Task: estimate the PET-MAD-S 1.6 (machine-learned potential) result for orthorhombic Hf8Sb3As in No. 38.
Answer: cell volume per atom 21.1 Å³/atom

Q: What does DFT-r2SCAN give for RuPt5Pd4 in P4/mmm?
A: The cell volume per atom is 14.9 Å³/atom.

Task: estimate the DFT-PBEsol result for monoclinic ZnCd3Ge2Pb2As8 in No. 5.
Answer: cell volume per atom 26.4 Å³/atom

Task: estimate the PET-OMat-S (machine-learned potential) result for monoclinic Sn4Pt4Pd3Ni in No. 8.
Answer: cell volume per atom 17.5 Å³/atom

Task: estimate the r2SCAN+D3(BJ)-ATM result for tetragonal Cu4Pt5 in No. 139.
Answer: cell volume per atom 13.7 Å³/atom

Task: estimate the DFT-r2SCAN result for rhombohedral Co7Ir in No. 166.
Answer: cell volume per atom 11.5 Å³/atom

Task: estimate the DFT-r2SCAN result for tetragonal Ni4CoSi10 in No. 87.
Answer: cell volume per atom 12.8 Å³/atom

Task: estimate the DFT-r2SCAN result for tetragonal AlCs2F5 in No. 123.
Answer: cell volume per atom 20.8 Å³/atom
Experimentally, AlCs2F5 (Pmn21) has a volume of 19.29 Å³/atom (295 K, diffraction).

Q: What does r2SCAN+rVV10 give for tetragonal Al3AgNi2 in No. 123?
A: The cell volume per atom is 13.1 Å³/atom.

Task: estimate the optPBE-vdW result for RuB in P-6m2.
Answer: cell volume per atom 10.3 Å³/atom

Task: estimate the DFT-r2SCAN result for orthorhombic HgCdSeTe in No. 26.
Answer: cell volume per atom 32.2 Å³/atom

Q: What does DFT (LDA) give for hexagonal MoTe2 in No. 186?
A: The cell volume per atom is 24.2 Å³/atom.
In the lab, MoTe2 (P63/mmc) shows a volume of 24.96 Å³/atom (diffraction).

Task: estimate the r2SCAN+D3(BJ)+SOC result for hexagonal Ag2Ta in No. 191.
Answer: cell volume per atom 16.7 Å³/atom

Q: What does SG4 give for orthorhombic Ta2TiHfSi2 in No. 42?
A: The cell volume per atom is 16.9 Å³/atom.

Q: What does DFT-HSE06 give for NaAgIn2Te4 in I-42m?
A: The cell volume per atom is 36.0 Å³/atom.

Q: What does rev-vdW-DF2 give for monoclinic Zr4I8BrCl3 in No. 8?
A: The cell volume per atom is 35.2 Å³/atom.

Q: What does DFT-PBEsol give for tetragonal CdZn3Pt2Pd6 in No. 107?
A: The cell volume per atom is 14.5 Å³/atom.

Task: estimate the DFT (LDA) result for Zn2MgCdS3Se in Pm.
Answer: cell volume per atom 21.8 Å³/atom

Q: What does DFT-r2SCAN give for tetragonal Pd4ScAs2 in No. 136?
A: The cell volume per atom is 16.6 Å³/atom.

Task: estimate the DFT-r2SCAN result for orthorhombic In3Mg4 in No. 71.
Answer: cell volume per atom 22.6 Å³/atom

Task: estimate the DFT-r2SCAN result for YAgSe2 in P-421m.
Answer: cell volume per atom 24.6 Å³/atom

Task: estimate the DFT-r2SCAN result for monoclinic Ni3PdTiZr2P4 in No. 6.
Answer: cell volume per atom 14.7 Å³/atom

Q: What does DFT-PBEsol give for orthorhombic La2SSe2 in No. 63?
A: The cell volume per atom is 27.6 Å³/atom.

Task: estimate the DFT-PBEsol result for hexagonal Cu3CdMgSi in No. 186.
Answer: cell volume per atom 14.0 Å³/atom